First-principles data

| crystal | space group | case | expt. | functional | remark | result |
|---|---|---|---|---|---|---|
| lanthanum tantalum oxide (LaTaO₄) | I4₁/a, No. 88 | at a pressure of 20 GPa | - | PBEsol | - | average electron effective mass 1.69 m₀ |
| ordered Zn₄Al₀.₅Ga₀.₅ | C2/m, No. 12 | (001) biaxial strain, ε = -1.5% | - | WC | - | near-Fermi-level density of states (DOS, window half-width ≈ 0.2 eV) 0.301 states/eV per atom |
| GaSeBr7 | Pc | - | - | GW (G₀W₀@PBEsol) | - | calculated energy band gap 3.70 eV |
| GaBP2 | P3m1 | -0.8% biaxial strain in the (11-20) plane | - | r²SCAN | - | strain energy 1.843 meV atom⁻¹; mean in-plane normal stress in the tension-positive convention -2.359 GPa |
| Fe₂NiAl₃ intermetallic | P4/mmm, No. 123 | - | - | LDA | - | volume per atom 11.2 Å³/atom |
| Ca₂MgSO₆ | Fm3̄m, No. 225 | - | - | SevenNet-0 (machine-learned potential) | - | lowest q = 0 optical phonon frequency ν_opt (minus sign if imaginary) -176.2 cm^-1 |
| Al4CO4 | Cmc21 | +2.25% shear strain between [010] and [100] | unstrained Al4CO4 (orthorhombic): refractive index = 2.01 (at 589 nm, greatest principal value) | PBEsol | - | strong optical absorption onset E_onset at 10 μm⁻¹ 5.033 eV; R(589 nm) 9.937 %; index of refraction at 589 nm 1.921; 589 nm extinction coefficient 0.000; index of refraction at 193 nm 2.365; 193 nm extinction coefficient 0.790 |
| Hf₄Mn₂Fe₃Co₃ intermetallic | R3̄m, No. 166 | - | - | r²SCAN | doubtful: it includes the strain energy of another functional's geometry | formation energy per atom -0.24 eV atom⁻¹ |
| Cs₂CdPH | P2₁/m, No. 11 | - | - | r²SCAN | - | formation energy per atom -0.37 eV atom⁻¹ |
| Pt₃Ni₂CuAl₆ intermetallic | Cmmm, No. 65 | (001) biaxial strain, ε = -1.5% | - | PBEsol | - | volume per atom 13.3 Å³/atom |
| Ta3NbRu4 | I4/mmm | +1.6% uniaxial strain along [110] | - | r²SCAN | - | volume per atom 16.0 Å³/atom |
| Ca₄RhIn₃ intermetallic | Pmm2, No. 25 | - | - | r²SCAN | - | volumetric mass density 4.442 g/cc; average nearest-neighbor distance 2.977 Å; a 4.179 Å; b lattice parameter 4.689 Å; c-axis lattice parameter 11.59 Å; mean distance between the indium site and the 2 closest atoms 2.871 Å |
| Ga₄NAs₂P | R3m, No. 160 | - | - | r²SCAN | - | near-Fermi-level density of states (DOS, window half-width ≈ 0.2 eV) 0.053 states/eV per atom |
| thallium indium chloride (TlInCl₆) | C2, No. 5 | (001) biaxial strain, ε = -1.2% | - | HSE06+D3 | - | longest center-to-vertex distance in the Cl coordination polyhedron 2.593 Å; lattice strain Δd/d_0 of the (001) planes 0.502 % |
| ordered Cs₁.₅Rb₀.₅S | P4̄m2, No. 115 | - | - | PBEsol | without LO-TO splitting | highest Γ-point phonon frequency 176 cm^-1 |
| D022 TaPd3 | I4/mmm | at 5 GPa | TaPd3 (I4/mmm) at ambient pressure: volume = 15.01 Å³/atom (diffraction) | r²SCAN | - | volume per atom 14.9 Å³/atom |